DFT results

At the r2SCAN+rVV10 level, Sc₂RhPd (P4/mmm) shows a DOS near E_F (about ±0.2 eV) of 0.489 states/eV per atom and a ⟨v_F⟩ of 5.644 10⁵ m/s.

At the GGA-PBEsol level, Al4BAs3Sb2 (Cm) shows a lowest q = 0 optical phonon frequency ν_opt (minus sign if imaginary) of 61.32 cm-1.

According to r²SCAN, AuPO₄ (C2/c) has a lattice parameter a of 7.725 angstrom, a lattice parameter c of 7.726 angstrom, a mass density of 5.700 g/cm^3, a nearest-neighbor distance averaged over all atoms of 1.618 angstrom, a β angle of the conventional unit cell of 97.78 deg and an average bond length from P to its 4 closest atoms of 1.545 angstrom.

At the r²SCAN level, PtAu₄ (I4/m) (+1.5% biaxial strain in the (100) plane) shows a lattice parameter c of 4.168 angstrom, a mass density of 19.08 g/cm^3, a nearest-neighbor distance averaged over all atoms of 2.844 angstrom, a minimum first-shell coordination distance d_min of Pt of 2.850 angstrom, a maximum distance from Pt to its first-shell neighbors of 2.932 angstrom and a strain perpendicular to the (100) plane of -2.389 %.

According to HSE, Y₂ZrP₃ (I4/mmm) (-1% biaxial strain in the (001) plane) has a calculated band gap of 0.00 eV.

At the r2SCAN+rVV10 level, AlN (P42/mnm) (at 12 GPa) shows a volume of 10.2 Å^3/atom. In the lab, AlN (P63mc) at ambient pressure shows a volume of 10.43 Å³/atom (diffraction).

According to rVV10, ordered VMoS₀.₅Se₃.₅ (P3m1) has a DOS near E_F (about ±0.4 eV) of 0.246 states/eV per atom, a spin polarization around the Fermi energy of -31.73 %, a Voigt–Reuss–Hill shear modulus of 26.49 GPa, a VRH-averaged elastic modulus E of 66.93 GPa, an elastic stiffness coefficient c11 of 149.3 GPa and an elastic stiffness coefficient c12 of 44.28 GPa.

At the optPBE-vdW level, Sc₂In₂S (R3̄m) (-1.5% uniaxial strain along [11-20]) shows a volume of 22.9 Å^3/atom.

At the r²SCAN level, Rb₂ThPbSeS₃ (Pm) (remark: without LO-TO splitting) shows a highest-frequency Γ mode without LO–TO splitting of 273 cm-1.

According to GGA-PBEsol, Rb₂NaHgF₆ (Fm3̄m) has a lowest q = 0 optical phonon frequency ν_opt (minus sign if imaginary) of -45.24 cm-1.

At the PBEsol+D3(BJ) level, CsKSeF₆ (P312) shows a m_e* of 2.76 m_0.

At the PET-OMat-S (machine-learned potential) level, Ta₂CrFe (Fm3̄m) (+3% biaxial strain in the (001) plane) shows a volume of 15.1 Å^3/atom.